DFT results

Task: estimate the PET-OMAD-S (machine-learned potential) result for a neutral P vacancy defect (VP) in Al2In2As3P (Fmm2, #42) (40-atom supercell, referenced to the pure elements).
Answer: formation energy 2.6 eV

Task: estimate the DFT-PBEsol result for AgPAsI (Pmm2, #25).
Answer: lattice constant a 3.445 Å, lattice constant b 4.375 Å, lattice constant c 6.098 Å, density 6.156 g/cm³, mean distance to the nearest neighbour 2.556 Å and shortest distance between two atoms 2.292 Å

Task: estimate the LDA+SOC result for a (001)-oriented slab of AlPt2Mg (slab thickness of about 10 Å, surface indexed in the ordered cell).
Answer: work function 4.1 eV

Q: What does PBE+D3 give for a neutral Hg-on-S antisite in CdHgS2 (P-4m2) (32-atom cell, from the pure elements) (remark: doubtful: it includes the strain energy of another functional's geometry)?
A: The formation energy is 2.9 eV.

Task: estimate the DFT-PBEsol result for a neutral As vacancy (site 2 of 5) in Ga6PAs5 (P3m1) (36-atom cell, from the pure elements) (remark: doubtful).
Answer: formation energy 3.0 eV

Task: estimate the PET-MAD-S 1.6 (machine-learned potential) result for CaPbF4 (P21/m).
Answer: formation energy -3.4 eV per atom

Q: What does DFT-PBE give for HfGeSi4N8 (Pm, #6) (remark: doubtful: it includes the strain energy of another functional's geometry)?
A: The formation energy is -0.9 eV per atom.

Q: What does DFT-PBEsol give for Al5Ni2Co2Ir (R3m, #160)?
A: The lattice constant a is 4.077 Å and the lattice constant c is 24.99 Å.

Q: What does vdW-DF-C09 give for LaSc (Pmma)?
A: The density of states within about 0.4 eV of the Fermi level is 1.472 states/eV per atom.

Task: estimate the HSE06@PBE result for a 2D slab of Ge2SSe (Pmc21, #26) (thickness 1 layer).
Answer: theoretical smallest direct gap 1.945 eV
In the lab, bulk Ge2SSe (alloy, Pnma) shows a smallest direct gap of 1.38 eV (polarised absorption and photoreflectance).

Q: What does PBE+D3(BJ) give for Janus PtSSe?
A: The volume is 18 Å³ per atom.

Q: What does TPSS give for the NiTiGe (100) surface (Pnma, #62) (12.3 Å thin film) (remark: doubtful: it includes the strain energy of another functional's geometry)?
A: The surface energy is 2.5 J/m².